Calculated properties

formula & symmetry & system & method & remark & result & lab value \\
\hline
LiBiO3 & R-3c & (11-20) surface, 8.1 Å film & DFT (PBEsol) & - & electron affinity (EA) 6.9 eV & - \\
L12 InLa$_{3}$ & Pm-3m, no. 221 & - & DFT-LDA & - & electronic DOS in a window of about ±0.4 eV centered on the Fermi energy 1.198 states/eV per atom & - \\
Co$_{3}$Ir & Pm-3m, no. 221 & - & DFT (PBE) & - & calculated density 12.87 g/cm³; nearest-neighbor distance averaged over all atoms 2.563 Å; a-axis lattice constant 3.625 Å; average distance from Ir to its 12 nearest neighbors 2.563 Å; average distance from Co to its 12 nearest neighbors 2.563 Å & - \\
In$_{2}$GaAlP$_{4}$ & Cm & (010) face, 4.0 Å film & DFT (PBEsol) & - & electron affinity (EA) 3.8 eV & - \\
rock-salt NSc & - & substitutional Hf on the Sc site (Hf$_{Sc}$), sublattice concentration 1/16 & DFT (PBEsol) & - & a-axis lattice constant 4.472 Å; avg. dopant–NN distance (6 neighbors) 2.205 Å; relative change in volume per atom -0.056 % & - \\
Mo$_{3}$Te$_{8}$W & Imm2, no. 44 & neutral Te monovacancy (V$_{Te}$) (site 4 of 4), pure-element reservoirs, 24-atom supercell & SCAN & doubtful: it includes the strain energy of another functional's geometry & E$_{form}$ 2.9 eV & - \\
FeKSe$_{2}$ & C2/c, no. 15 & neutral K monovacancy (V$_{K}$), pure-element reservoirs, 32-atom supercell & DFT (PBEsol) & - & E$_{form}$ 2.6 eV & - \\
Hf3S2Se2Te2 & - & neutral Te vacancy in a sheet, 27-atom cell & RPBE & - & electronic DOS in a window of about ±0.4 eV centered on the Fermi energy 0.307 states/eV per atom & - \\
PtS$_{3}$Se$_{3}$Sn$_{2}$ & - & 2D form & DFT (PBE) & doubtful & ionization energy 5.7 eV & - \\
Al$_{4}$CuRu & I422, no. 97 & - & r2SCAN meta-GGA & - & electronic DOS in a window of about ±0.4 eV centered on the Fermi energy 0.451 states/eV per atom & - \\
Ge$_{8}$S$_{4}$SeTe$_{3}$ & Cm, no. 8 & - & rev-vdW-DF2 & - & V/N 24 Å³ per atom & - \\
RuIr & C2/m & (100) surface, 8.8 Å film & r2SCAN meta-GGA & - & calculated bandgap 0.0 eV & - \\
ClH$_{4}$Rb$_{5}$ & I4/mmm, no. 139 & - & DFT (PBE) & - & E$_{form}$ -0.5 eV atom⁻¹ & - \\
theta-Al$_{2}$O$_{3}$ & C2/m, no. 12 & - & DFT (PBE) & doubtful: it includes the strain energy of another functional's geometry & E$_{form}$ -3.0 eV atom⁻¹ & Al2O3 (corundum, R-3c): formation enthalpy -1675.7 kJ/mol (single crystal, 298.15 K, combustion calorimetry) \\
Hf2ZrWO8 & P-4m2 & - & DFT (PBE) & - & electronic DOS in a window of about ±0.4 eV centered on the Fermi energy 0.320 states/eV per atom; E$_{mix}$ (ref. Hf$_{3}$WO$_{8}$ and Zr$_{3}$WO$_{8}$, both P-4m2) 2.155 meV atom⁻¹ & - \\
NbS$_{2}$Se$_{2}$Sn & Pmm2, no. 25 & - & PBE+D3(BJ) & - & V/N 22 Å³ per atom & - \\
LaCrGe3 & P63/mmc & Sr substituting for La, 16.7% Sr & DFT (PBE) & - & electronic DOS in a window of about ±0.4 eV centered on the Fermi energy 0.314 states/eV per atom; spin polarisation near the Fermi level -19.64 %; net μ$_{spin}$ per cell 8.751 Bohr magnetons; largest local spin magnetic moment μ$_{spin}$ 1.602 Bohr magnetons & - \\
spinel S$_{4}$Y$_{2}$Zn & - & neutral S monovacancy (V$_{S}$), pure-element reservoirs, 28-atom supercell & DFT (PBEsol) & - & E$_{form}$ 3.9 eV & - \\
Ba3HfTi2O9 & P-3m1 & - & DFT (PBE) & - & CBM effective mass 0.67 m_e & - \\
Y2AlSi2 & Immm & - & r2SCAN meta-GGA & - & a-axis lattice constant 4.077 Å; lattice constant b 5.710 Å; cell length c 8.750 Å & a = 4.05, b = 5.748, c = 8.663 Å (diffraction, on the paper's own axes) \\
Mg2AgCuAs2 & P-4m2 & (001) surface, 6.6 Å film & vdW-DF2 & - & work function φ 3.5 eV & - \\
Hf$_{2}$O$_{8}$TiZr & C222, no. 21 & - & DFT (PBE) & - & calculated density 6.328 g/cm³; nearest-neighbor distance averaged over all atoms 2.018 Å; a-axis lattice constant 5.597 Å; lattice constant b 10.44 Å; cell length c 5.605 Å; average distance from Ti to its 6 nearest neighbors 1.999 Å & - \\
InN$_{5}$Sc$_{2}$Y$_{2}$ & C2/m, no. 12 & (100) surface, 9.6 Å thick & HSE06 hybrid DFT & - & electron affinity (EA) 3.0 eV & - \\
BiCuOSe & P4/nmm, no. 129 & (100) surface, 7.8 Å thick & DFT (PBEsol) & - & electron affinity (EA) 3.8 eV & - \\
GaIn$_{5}$N$_{6}$ & P3m1, no. 156 & neutral In monovacancy (V$_{In}$) (site 2 of 5), pure-element reservoirs, 36-atom supercell & DFT (PBE) & - & E$_{form}$ 6.0 eV & - \\
MoSe$_{4}$W & P-6m2, no. 187 & neutral antisite W on the Se sublattice (W$_{Se}$) (next to 3 Mo), periodic cell with 24 atoms & rVV10 & doubtful: the moment doesn't fit the electron count, so bands are partly filled on this k-mesh & net μ$_{spin}$ per cell 1.867 Bohr magnetons; largest local spin magnetic moment μ$_{spin}$ 0.698 Bohr magnetons & - \\
MgO$_{6}$Zn$_{5}$ & Cm, no. 8 & neutral H in an interstitial position (H$_{i}$), periodic cell with 24 atoms & PBE+D3(BJ) & - & calculated largest spacing between adjacent energy levels near the Fermi level 0.871 eV; calculated gap between the highest occupied and lowest unoccupied levels 0.000 eV & - \\
Al$_{2}$P$_{3}$Sc & P-6m2, no. 187 & - & DFT (PBE) & - & V/N 17 Å³ per atom & - \\
C$_{2}$HfZr & P4/mmm, no. 123 & (110) surface, 4.6 Å thick & PW91 & - & work function φ 3.0 eV & - \\
C$_{2}$SbV & R3m, no. 160 & 2D form, 4-layer stack & PBE+D3(BJ) & - & nearest-neighbor distance averaged over all atoms 1.999 Å; vertical distance between the top and bottom atoms 24.13 Å; average spacing between adjacent layers 6.902 Å & - \\
3R-MoS$_{2}$ & R3m, no. 160 & 2D form, 3-layer stack & HSE06@PBE & doubtful & ionization energy 5.3 eV & MoS2 (2H monolayer, P63/mmc): ionisation energy 6.02 eV (monolayer, UPS) \\
Li2TaNbO6 & R3 & neutral Ta vacancy, 40-atom cell & AM05 & - & net μ$_{spin}$ per cell 5 Bohr magnetons; largest local spin magnetic moment μ$_{spin}$ 0.965 Bohr magnetons & - \\